Computed values

Experiment gives YVO3 (Pnma) a volume of 11.14 Å³/atom (diffraction). r²SCAN+U predicts that GdFeO3-type YVO3 has a volume of 11.3 Å³/atom.
r²SCAN+rVV10 gives AlSe (P63/mmc) a volume of 25.0 Å³/atom.
HSE predicts that BaLa2ZnO5 (I4/mcm) has a theoretical least direct gap of 4.94 eV, a density of 6.76 g/cm³ and an energy above competing phases of 11 meV/atom.
r²SCAN gives ordered HgSn0.5Si0.5P2 (I-4) a density of 6.01 g/cm³, an energy above competing phases of 16 meV/atom and a cohesive energy of 2.86 eV/atom.
r²SCAN gives Y2MgS3 (P-3m1) a contrast of the reflectance between polarisations at 633 nm of 16 points, a mean ε2 of the transitions between bands from 800 to 2500 nm of 7.7, a mean absorption of a small sphere in water from 700 to 1350 nm of 13.2 μm² per μm³ and a mean absorption of a small sphere in water from 400 to 700 nm of 38.3 μm² per μm³.
r²SCAN predicts that Ta5NbC6 (C2/m) has an energy of formation of -0.68 eV/atom.
r²SCAN+U, Reuss's bound at 300 K gives Na4NiO4 (P-1) a Reuss bulk modulus at 300 K by r2SCAN+U of 51.3 GPa.
r²SCAN gives Tm3Cu4Ge4 (Immm) an energy of formation of -0.69 eV/atom.
r²SCAN predicts that a (11-20)-oriented surface of Ti6Si2B (P-62m) has a surface energy of 2.40 J/m2.
In the lab, K2Ti6O13 (C2/m) shows a band gap of 3.5 eV (powder). DD-r²SCANH predicts that jeppeite (K2Ti6O13) (C2/m) has a theoretical band gap of 5.18 eV.
HSE predicts that SbCl5 (P63/mmc) has a theoretical band gap of 2.91 eV.
HSE06+D3 predicts that ZnInPS (R3m) has a theoretical least direct gap of 1.77 eV, a density of 4.54 g/cm³ and an energy above competing phases of 68 meV/atom.
r²SCAN+rVV10 gives a (11-20)-oriented surface of ordered Mg0.8Zn0.2Te (R3m) a surface energy of 0.45 J/m2.
r²SCAN gives SrCu4Sn2 (I4/mcm) a shear modulus of 36 GPa and a Young's modulus of 95 GPa.
r²SCAN+rVV10 gives testibiopalladite (PdSbTe) an energy of formation of -0.38 eV/atom.
r²SCAN predicts that Y3InN (Pm-3m) has a phonon-limited resistivity at 300 K along the best direction in r2SCAN, with any correction for spin-orbit coupling of 24.85 μΩ cm.